WC predicts that Pb2SnSeTe2 (Imm2) (+1.6% biaxial strain in the (010) plane) has a calculated band gap of 0.3 eV.
Measurements on unstrained GaN (zincblende, F-43m) find a band gap of 3.3 eV (0 K). DFT (PBE) gives cubic gallium mononitride (-2.4% equibiaxial strain in (001)) a calculated band gap of 1.8 eV.
PBE0@PBE gives AgAuS (Cmcm) a calculated band gap of 1.9 eV.
hybrid DFT (HSE06) gives Sc2PbS4 (Pnma) (+3% uniaxial strain along [001]) a calculated band gap of 2.6 eV.
DFT (r2SCAN) predicts that PtZrSe₄ (P2₁/m, No. 11) has a calculated band gap of 0.6 eV.
GFN1-xTB (tight binding) predicts that a freestanding sheet of NbSeS has a calculated band gap of 0.0 eV.
DFT (LDA) predicts that MnCdSeTe (Cm, No. 8) (+0.75% strain applied along the [100] axis) has a calculated band gap of 0.4 eV.
In the lab, ZrTiO4 (alloy, Pbcn) shows a band gap of 3.65 eV (diffuse reflectance at room temperature). LAK predicts that ZrTiO₄ (zirconium titanate) (P3̄m1, No. 164) has a calculated band gap of 2.8 eV.
In experiments on CdSb (Pbca), the band gap is 0.45 eV (300 K, quoted from Ermanis and Miller). HSEsol predicts that CdSb (P63/mmc) has a calculated band gap of 0.0 eV.
HSE06@PBE predicts that Ag₃ClBr₂ (P3̄m1, No. 164) has a calculated band gap of 2.0 eV.
PBEsol+D3(BJ) predicts that Ga₄PSb₃ (Pmm2, No. 25) has a calculated band gap of 0.0 eV.
LAK predicts that TiZrSi₄ (Amm2, No. 38) has a calculated band gap of 0.0 eV.
HSE06@PBE gives BaCl2 (Pnma) a calculated band gap of 6.3 eV.
SCAN gives W2Mo5N7 (P-6m2) a calculated band gap of 0.0 eV.